(101) TlNi2S2 surface (I4/mmm, tetragonal), 7.1 Å film by DFT-LDA (remark: doubtful: it includes the strain energy of another functional's geometry) -> specific surface energy 0.60 J/m^2
(100) ordered Ta0.25Nb0.75N surface (Imm2, orthorhombic), 5.9 Å film by DFT (PBEsol) -> work function φ 3.94 eV
pyrite-type SiP2, neutral missing phosphorus atom, 24-atom cell by PBEsol+D3(BJ) -> density of states N(E) averaged over approximately E_F ± 0.4 eV 0.199 states/eV per atom
ZnPdTi2 (P4mm, tetragonal), copper at the zinc position, 1 in 8 by DFT (PBE) -> density of states N(E) averaged over approximately E_F ± 0.4 eV 0.688 states/eV per atom
Si3CGe2 (Cm), As substituting for Ge (site 4 of 4), 8.33% As by r2SCAN meta-GGA -> density of states N(E) averaged over approximately E_F ± 0.4 eV 0.101 states/eV per atom
Cd4ZnSSe2Te2 (Cm, monoclinic) by PET-OMat-S (machine-learned potential) -> ΔH_f -0.55 eV per atom
MgZn2O3 (Imm2) by HSE06 hybrid DFT -> theoretical lowest direct bandgap 3.099 eV [experimental value: MgZn2O3 (alloy, P63mc): band gap = 3.99 eV (film, optical transmission)]
FeSb2 (Pnnm), (001) surface, 7.8 Å film by DFT-LDA (remark: doubtful) -> density of states N(E) averaged over approximately E_F ± 0.2 eV 0.887 states/eV per atom
(100) anti-rutile Ti2N surface, 9.8 Å film by PET-OMAD-S (machine-learned potential) -> specific surface energy 2.51 J/m^2
SnPBr (Cm) by DFT (PBEsol) -> V/N 27.6 Å3/atom
(10-10) Sn3STe2 surface (P-3m1, trigonal), 15.0 Å film by DFT (PBEsol) -> electron affinity χ 4.20 eV
(100) Mo2Nb surface (Fmmm, orthorhombic), 6.4 Å film by DFT (PBEsol) (remark: doubtful: it includes the strain energy of another functional's geometry) -> specific surface energy 3.51 J/m^2